Simulation summary

hexagonal Nb2SSe3 (P-6m2) (biaxially strained by +0.5% in the (0001) plane) was studied in RPBE (remark: doubtful), where its DOS near EF (about ±0.4 eV) equals 0.713 states/eV per atom.

W3MoSi8 (C2/m) (-2.25% uniaxial strain along [100], other dimensions held) was studied in GGA-PBEsol, where its DOS near EF (about ±0.4 eV) equals 0.118 states/eV per atom, its strain energy equals 10.97 meV/atom and its σ (uniaxial, tension positive) equals -11.85 GPa.

InBN2 (R3) was studied in DFT-LDA, where its DOS near EF (about ±0.4 eV) equals 0.056 states/eV per atom.

Within r²SCAN, orthorhombic HfNbTi2O8 (Pmmm) (biaxially strained by -1% in the (001) plane) is found to have a DOS near EF (about ±0.4 eV) of 0.359 states/eV per atom, a strain energy of 4.348 meV/atom and an average of the two in-plane principal stresses (tension taken as positive) of -5.971 GPa.

orthorhombic MnCoNi2 (Pmmm) (biaxially strained by +0.5% in the (010) plane) was studied in GGA-PBEsol, where its DOS near EF (about ±0.4 eV) equals 1.275 states/eV per atom, its largest atomic spin magnetic moment equals 2.872 μB, its strain energy equals 0.383 meV/atom and its average of the two in-plane principal stresses (tension taken as positive) equals 1.241 GPa.

orthorhombic ZrTi7Si8 (Pmmm) was studied in GGA-PBE, where its DOS near EF (about ±0.4 eV) equals 0.608 states/eV per atom.

Within GGA-PBE, o-ZrRuP is found to have a DOS near EF (about ±0.4 eV) of 0.553 states/eV per atom.

tetragonal WCoNi2Si8 (P4mm) was studied in optB88-vdW, where its DOS near EF (about ±0.4 eV) equals 0.299 states/eV per atom.

Within PW91, orthorhombic ZrTi2MoSi8 (C222) (-2.4% strain applied along the [001] axis) is found to have a DOS near EF (about ±0.4 eV) of 0.354 states/eV per atom.

Within revPBE, trigonal RuIrCo (P3m1) (at 12 GPa) is found to have a DOS near EF (about ±0.4 eV) of 1.162 states/eV per atom and a largest atomic spin magnetic moment of 1.221 μB.

PtSSe (P3m1) (P3m1 order with 25% unlike pairs) was studied in r2SCAN+D3(BJ), where its DOS near EF (about ±0.4 eV) equals 0.167 states/eV per atom.

Within GGA-PBE, orthorhombic Fe14CoNi (Cmmm) (biaxially strained by -1.5% in the (001) plane) is found to have a DOS near EF (about ±0.4 eV) of 0.868 states/eV per atom, a spin polarisation of the electronic states near the Fermi level of -3.55 %, a largest atomic spin magnetic moment of 2.517 μB, a strain energy of 6.134 meV/atom and an average of the two in-plane principal stresses (tension taken as positive) of -5.474 GPa.

orthorhombic Ge2SiC (Pmm2) (at 7.5 GPa) was studied in PW91, where its DOS near EF (about ±0.4 eV) equals 0.132 states/eV per atom.

monoclinic HfZrN2 (C2) was studied in GGA-PBEsol, where its DOS near EF (about ±0.4 eV) equals 0.299 states/eV per atom.

Within GGA-PBE, rhombohedral IrFe (R-3m) is found to have a DOS near EF (about ±0.4 eV) of 0.905 states/eV per atom and a largest atomic spin magnetic moment of 2.739 μB.

Th5Bi3 (P63/mcm) was studied in r2SCAN+D3(BJ)+SOC, where its DOS near EF (about ±0.4 eV) equals 1.052 states/eV per atom.

Within GGA-PBE, monoclinic Pt8Ge3Si5 (Pm) (biaxially strained by +1% in the (001) plane) is found to have a DOS near EF (about ±0.4 eV) of 0.251 states/eV per atom.

Within DFT-LDA, tetragonal W5Si3 (I4/mcm) (+1% strain applied along the [001] axis) is found to have a DOS near EF (about ±0.4 eV) of 0.555 states/eV per atom, a strain energy of 1.672 meV/atom and a σ (uniaxial, tension positive) of 3.283 GPa.

Within WC, cubic Fe5NiO8 (F-43m) is found to have a DOS near EF (about ±0.4 eV) of 0.703 states/eV per atom, a spin polarisation of the electronic states near the Fermi level of -14.15 % and a largest atomic spin magnetic moment of 3.388 μB.

orthorhombic Pt2GeSi (Pmc21) (uniaxial strain ∥ [010]: +1.5%, transverse dimensions constant) was studied in LAK, where its DOS near EF (about ±0.4 eV) equals 0.231 states/eV per atom.

hexagonal CuZnS2 (P-6m2) was studied in PBE+D3(BJ) (remark: doubtful), where its DOS near EF (about ±0.4 eV) equals 0.470 states/eV per atom and its largest atomic spin magnetic moment equals 0.215 μB.

Within GGA-PBEsol, ScBa2Cu3O7 (Pmmm) (at 4 GPa) is found to have a DOS near EF (about ±0.4 eV) of 0.272 states/eV per atom.

trigonal IrPtCo2Cu2 (P3m1) was studied in GGA-PBEsol, where its DOS near EF (about ±0.4 eV) equals 1.016 states/eV per atom, its spin polarisation of the electronic states near the Fermi level equals -45.07 % and its largest atomic spin magnetic moment equals 1.735 μB.

monoclinic Cd5ZnO6 (P2/m) was studied in revTPSS (remark: doubtful), where its DOS near EF (about ±0.4 eV) equals 0.042 states/eV per atom.

Within optB88-vdW, HfTiTaN3 (P-3m1) is found to have a DOS near EF (about ±0.4 eV) of 0.401 states/eV per atom.

orthorhombic Ru5NiGe3Si3 (Imm2) (uniaxial strain ∥ [010]: +2.4%, transverse dimensions constant) was studied in PBEsol+SOC, where its DOS near EF (about ±0.4 eV) equals 0.438 states/eV per atom.

Within GGA-PBEsol, trigonal Ti2MoCN2 (P-3m1) (+0.8% strain applied along the [1-100] axis) is found to have a DOS near EF (about ±0.4 eV) of 0.402 states/eV per atom, a strain energy of 0.777 meV/atom and a σ (uniaxial, tension positive) of 3.405 GPa.

As measured, unstrained VMoO5 (P4/n) has an ordered moment of 0.41 μB (for V, 2 K, neutron powder diffraction). Within DFT-LDA, VMoO5 (P4/n) (+2.4% biaxial strain in the (001) plane, other dimensions held) is found to have a DOS near EF (about ±0.4 eV) of 0.359 states/eV per atom and a largest atomic spin magnetic moment of 0.000 μB.

Within GGA-PBEsol, cubic YB12 (Fm-3m) (constrained to the ZrB12 lattice) (remark: doubtful) is found to have a DOS near EF (about ±0.4 eV) of 0.073 states/eV per atom.

monoclinic SnGeSi (Cm) (+2.4% biaxial strain in (100), no Poisson relaxation) was studied in optB88-vdW, where its DOS near EF (about ±0.4 eV) equals 0.129 states/eV per atom, its strain energy equals 11.11 meV/atom and its average of the two in-plane principal stresses (tension taken as positive) equals 2.628 GPa.

Within r²SCAN, NbMo3S4Se4 (P3m1) is found to have a DOS near EF (about ±0.4 eV) of 0.199 states/eV per atom.

monoclinic VNb2TaO8 (Pm) (+6.75% shear deformation between [010] and [100]) was studied in GGA-PBEsol, where its DOS near EF (about ±0.4 eV) equals 0.479 states/eV per atom, its spin polarisation of the electronic states near the Fermi level equals 33.20 %, its largest atomic spin magnetic moment equals 1.768 μB, its strain energy equals 14.88 meV/atom and its τ_shear equals 6.184 GPa.